At the GLLB-SC level, carbon diselenide (CSe2) (P42/mnm, No. 136) (at 1 GPa) (remark: doubtful) shows a hole conductivity effective mass (directional harmonic mean) of 0.810 m_e. According to HSE06+D3, RuBi4I2 (I4/m, No. 87) has a cell volume per atom of 34.2 Å^3/atom. At the HSE06 hybrid DFT level, RbCaH3 (Pm-3m) (+1.6% biaxial strain in the (001) plane) shows a cell volume per atom of 19.1 Å^3/atom. In experiments on unstrained RbCaH3 (Pm-3m), the volume is 18.80 Å³/atom (diffraction). According to r2SCAN meta-GGA, Cu5CoAl4 (P4/mmm, No. 123) (remark: doubtful: it relaxed to a cell whose proportions differ from the given one's by over 8%) has a cell volume per atom of 12.6 Å^3/atom.